[r2SCAN meta-GGA] BaSrO2 (R-3m): mean electron mass = 0.53 m_e
[r2SCAN+rVV10] Rb₄Sn₃Cl₁₀ (I4/mmm, tetragonal): mean electron mass = 0.32 m_e
[r2SCAN+rVV10] CsZnNpS₃ (Cmcm, orthorhombic): mean electron mass = 0.52 m_e
[r2SCAN+rVV10] CoFeSe₂ (P-4m2, tetragonal): mean electron mass = 6.50 m_e
[r2SCAN+rVV10] Na₂TlNp₃Te₆ (C2/m, monoclinic): mean electron mass = 0.56 m_e
[r2SCAN+rVV10] Pr6RuBr10 (P-1): mean electron mass = 8.60 m_e
[r2SCAN meta-GGA] CdZn₃S₄ (P-43m, cubic): mean electron mass = 0.20 m_e
[r2SCAN+U+rVV10] PbInTiI₆ (P1, triclinic): mean electron mass = 6.80 m_e
[r2SCAN meta-GGA] KCO2N5 (P21/c): mean electron mass = 17.00 m_e
[r2SCAN+rVV10] C₁₃H₁₀ClI₂N (C2/c, monoclinic): mean electron mass = 1.80 m_e
[r2SCAN+rVV10] Cs6H5F (C2/m): mean electron mass = 0.57 m_e
[r2SCAN meta-GGA] BiGaHfO₅ (C2/c, monoclinic): mean electron mass = 1.10 m_e
[r2SCAN meta-GGA] Cd₄Al₆PoO₁₂ (I-43m, cubic): mean electron mass = 0.34 m_e
[r2SCAN+rVV10] Ga₄GeSb₂Te (I-42m, tetragonal): mean electron mass = 0.13 m_e
[r2SCAN+rVV10] PaAt4 (C2/m): mean electron mass = 28.00 m_e
[r2SCAN+rVV10] C4H8Cl3NO (Cc): mean electron mass = 6.20 m_e
[r2SCAN meta-GGA] LiIr(SO₄)₂ (C2/m, monoclinic): mean electron mass = 1.60 m_e
[r2SCAN+U+rVV10] CsFeI₃ (C2/c, monoclinic): mean electron mass = 4.50 m_e
[r2SCAN meta-GGA] Li₂SiSe₃ (Cmc2₁, orthorhombic): mean electron mass = 0.66 m_e
[r2SCAN meta-GGA] CaC₂ (R-3m, rhombohedral): mean electron mass = 0.82 m_e
[r2SCAN+rVV10] KPt2Te3 (R-3m): mean electron mass = 0.27 m_e
[r2SCAN meta-GGA] RaBAsO₅ (P3₁21, trigonal): mean electron mass = 0.47 m_e
[r2SCAN+U] TiTaO4 (I41md): mean electron mass = 1.40 m_e
[r2SCAN+rVV10] NaTlZnCl4 (P21/m): mean electron mass = 1.10 m_e
[r2SCAN meta-GGA] Rb₄TiO₄ (P-1, triclinic): mean electron mass = 0.56 m_e
[r2SCAN meta-GGA] Ba₂In₂O₅ (C2/m, monoclinic): mean electron mass = 0.34 m_e
[r2SCAN+rVV10] Tl2BiGaO4 (Pmn21): mean electron mass = 0.62 m_e
[r2SCAN meta-GGA] Sr₂DyNbO₆ (P2₁/c, monoclinic): mean electron mass = 1.00 m_e
[r2SCAN+rVV10] BiTeBr (P3m1, trigonal): mean electron mass = 0.23 m_e; vs experimental value: electron mass 0.16 m_e (in the basal plane, Shubnikov-de Haas oscillations)
[r2SCAN+rVV10] C₁₄H₁₀CdN₁₂S₂ (C2/c, monoclinic): mean electron mass = 7.10 m_e
[r2SCAN meta-GGA] Zr₅Ti₇O₂₄ (Pc, monoclinic): mean electron mass = 12.00 m_e
[r2SCAN+rVV10] FrSbCl₄ (C2/m, monoclinic): mean electron mass = 1.70 m_e